Simulation summary

PbHgSSe (Pmm2); LDA; DOS near EF (about ±0.2 eV): 0.172 states/eV per atom; average electron speed at the Fermi level: 6.040 10⁵ m/s
ZrGa2-type TiAl2, uniaxial strain ε = +2.4% along [100]; PBE; DOS near EF (about ±0.2 eV): 0.474 states/eV per atom; ΔE vs. the undeformed cell: 4.696 meV/atom; axial stress under uniaxial loading (tensile positive): 3.954 GPa
Ti (Fm-3m); LDA; DOS near EF (about ±0.2 eV): 1.764 states/eV per atom; average electron speed at the Fermi level: 3.390 10⁵ m/s
gupeiite (Fe3Si); PBE; DOS near EF (about ±0.2 eV): 0.756 states/eV per atom; average electron speed at the Fermi level: 2.565 10⁵ m/s; electron spin polarization in an energy window around EF: -8.56 %; largest local magnetic moment (spin contribution): 2.525 μ_B [experiment: ordered moment 1.35 μB (DO3 ordered, for Fe, polarized neutron diffraction)]
half-Heusler PdMnSb (F-43m); PBE; DOS near EF (about ±0.2 eV): 0.282 states/eV per atom; average electron speed at the Fermi level: 8.007 10⁵ m/s; electron spin polarization in an energy window around EF: 52.10 %; largest local magnetic moment (spin contribution): 4.116 μ_B [experiment: ordered moment 3.95 μB (half-Heusler, for Mn, spin moment only, XMCD sum rules)]
TiCrAlC (P-3m1), under biaxial strain of -2% in the (0001) plane; r2SCAN; DOS near EF (about ±0.2 eV): 0.455 states/eV per atom
Ag2PdSiO4 (I-4m2); AM05; DOS near EF (about ±0.2 eV): 0.335 states/eV per atom
CsCl-type CaHg (Pm-3m); PBEsol; DOS near EF (about ±0.2 eV): 0.560 states/eV per atom; average electron speed at the Fermi level: 7.956 10⁵ m/s; G_VRH: 23.17 GPa; VRH-averaged elastic modulus E: 58.73 GPa; elastic tensor component C11: 61.35 GPa; elastic tensor component C12: 32.40 GPa
NbMoCN (P3m1); r2SCAN; DOS near EF (about ±0.2 eV): 0.150 states/eV per atom
CuO (P42/mmc), -2.4% biaxial strain in the (001) plane; WC; DOS near EF (about ±0.2 eV): 0.543 states/eV per atom; average electron speed at the Fermi level: 3.076 10⁵ m/s; ΔE vs. the undeformed cell: 8.009 meV/atom; ⟨σ∥⟩ (tension positive): -4.780 GPa
TiRh (P-6m2); revPBE; DOS near EF (about ±0.2 eV): 1.431 states/eV per atom; average electron speed at the Fermi level: 2.460 10⁵ m/s
MgZnSe2 (P4/mmm); PBEsol (remark: doubtful); DOS near EF (about ±0.2 eV): 0.107 states/eV per atom